OFR2 predicts that cubic VRh in Pm$\bar{3}$m, cubic has a volume of 13.7 Å³/atom. Measurements on VRh (P4/mmm) find a volume of 13.58 Å³/atom (diffraction). PBEsol predicts that cubic Cs$_{2}$LiAlCl$_{6}$ in Fm$\bar{3}$m, cubic has a volume of 24.8 Å³/atom. r²SCAN predicts that orthorhombic ScAgGa in Imm2, orthorhombic has a volume of 18.5 Å³/atom. PET-OMat-S (machine-learned potential) gives hexagonal BaZnSi in P$\bar{6}$m2, hexagonal a volume of 27.3 Å³/atom. Experiment gives BaZnSi (P63/mmc) a volume of 26.90 Å³/atom (diffraction).